DFT results

Y5ZrN6 in C2/m was studied in r2SCAN meta-GGA, where its compression modulus equals 185 GPa.
ZnSO4·H2O in C2/c was studied in r²SCAN+rVV10, where its compression modulus equals 66 GPa.
La3RuIn in P63/mmc was studied in DFT (PBEsol), where its magnetic moment per atom equals 0.0 μ_B/atom.
trigonal chromium tantalum sulfide CrTa₂S₆ in P-31m was studied in r2SCAN meta-GGA, where its G equals 56 GPa and its E equals 136 GPa.
Within HSE06 hybrid DFT, monoclinic lithium lead fluoride LiPbF₅ in C2/c is found to have a computed minimum direct band gap of 5.13 eV.
tetragonal Cd₂GeSiP₄ in I-4 was studied in r²SCAN+rVV10, where its magnetic moment per atom equals 0.0 μ_B/atom.
Y5Ni2Bi in I4/mcm was studied in r2SCAN meta-GGA, where its G equals 22 GPa and its E equals 60 GPa.
Within r2SCAN meta-GGA, rhombohedral BaAl₂As₂O₇ in R32 is found to have a magnetic moment per atom of 0.0 μ_B/atom.
orthorhombic calcium gallium germanide Ca₄Ga₃Ge in Pmm2 was studied in r2SCAN meta-GGA, where its atomic volume equals 26 Å^3/atom.
InGaAsP in R3m was studied in r2SCAN meta-GGA, where its density equals 4.97 g/cc, its formation energy with respect to competing phases equals 44 meV/atom and its E_coh equals 3.29 eV/atom.
Sr5Ca3Si4 in Pm was studied in diffusion Monte Carlo on cohesion (with LDA's fixed nodes, against r²SCAN+rVV10), where its ΔE_coh (DMC − DFT) equals -0.33 eV/atom.
cubic sodium lanthanum oxide Na₃LaO₃ in Pm-3m was studied in r2SCAN meta-GGA, where its G equals 43 GPa and its E equals 110 GPa.
In experiments on RuS2 (Pa-3), the formation enthalpy is -205.9 kJ/mol (298 K). Within r2SCAN meta-GGA, pyrite-type RuS2 in Pa-3 is found to have a heat of formation of -0.7 eV/atom.
Sc5As4Te in Immm was studied in r2SCAN meta-GGA (remark: the crystal is unstable), where its negative of the reaction energy for H₂ uptake equals 0.87 eV per molecule.
Within r2SCAN meta-GGA, orthorhombic lithium strontium nickel nitride Li₃Sr₃Ni₄N₄ in Immm is found to have an atomic volume of 17 Å^3/atom.
Within r²SCAN+D4, trigonal CS₂O₃F₂(10-12) in P3₁21 is found to have a surface energy γ of 0.2 J m-2.
tetragonal FePt₂Cu intermetallic in P4/mmm (double counting: fixed, kelvin: 600) was studied in PBEsol+DMFT at 600 K with a fixed double counting, where its magnetic-ion share of the DMFT DOS at the gap edge where that share is smaller (0 if gapless or if a wide band sets the gap) equals 0.00 %.
Within r2SCAN meta-GGA, CdGeO₃ ilmenite(2-1-13) in R-3 is found to have a surface energy γ of 1.0 J m-2.
Within r²SCANh, rhombohedral strontium lead oxide Sr₄PbO₆ in R-3c is found to have a heat of formation of -2.5 eV/atom.
The (10-10) surface of Ti2GeC MAX phase in P63/mmc was studied in r2SCAN meta-GGA, where its work function φ equals 4.0 eV.
The (151) face of orthorhombic Fe₅Co intermetallic in Cmmm was studied in r2SCAN meta-GGA, where its work function φ equals 4.4 eV.
Within r²SCAN+rVV10, tetragonal indium gallium nitride InGaN₂ in I-42d is found to have a heat of formation of -0.4 eV/atom.
Within r2SCAN meta-GGA, Al2Te2Se in Imm2 is found to have an atomic volume of 31 Å^3/atom.
Within r2SCAN meta-GGA, tetragonal SrCaCl₂F₂ in P4/nmm is found to have a compression modulus of 57 GPa.